We ran DFT (LDA) on Ag₂CsOCl (P4/mmm) and found that its volume is 21.5 Å³/atom.
When Cd₃Ni (Pm3̄m) is calculated with DFT (LDA), the volume is 16.3 Å³/atom.
We ran DFT (PBEsol) on PrKS₂ (R3̄m) (biaxially strained by +1.6% in the (0001) plane) and found that its volume is 27.2 Å³/atom. As measured, unstrained PrKS2 (R-3m) has a volume of 27.77 Å³/atom (302 K, diffraction).
When Zr₂Ta₅ (I4/mmm) is calculated with DFT (r2SCAN), the volume is 19.5 Å³/atom.
When LiMgPdSn (P4/nmm) is calculated with DFT (PBEsol), the volume is 17.0 Å³/atom. Experiment gives LiMgPdSn (F-43m) a volume of 16.54 Å³/atom (diffraction).
When Hf3TiC2O2 (P-3m1) is calculated with DFT (PBEsol), the volume is 11.6 Å³/atom.
When SnMn₂V (P4/mmm) is calculated with TM (remark: doubtful), the volume is 14.1 Å³/atom.
We ran PET-OMAD-S+D3(BJ) (machine-learned potential) on C4HN5 (P21/c) and found that its volume is 12.0 Å³/atom. As measured, it has a volume of 12.52 Å³/atom (110 K, diffraction).
When Ba3IrO6 (C2/m) (-1.2% biaxial strain in the (010) plane) is calculated with MACE-MPA-0 (machine-learned potential), the volume is 17.3 Å³/atom.
We ran DFT (r2SCAN) on AuCo5Sn6 (P-3m1) and found that its volume is 18.0 Å³/atom.
When double perovskite MoCoBa₂O₆ is calculated with DFT (LDA), the volume is 12.5 Å³/atom. Measurements on it find a volume of 13.22 Å³/atom (diffraction).
When AlGa₅N₂As₄ (Cm) ([001] axis strained uniaxially by +3%) is calculated with DFT (PBEsol), the volume is 18.5 Å³/atom.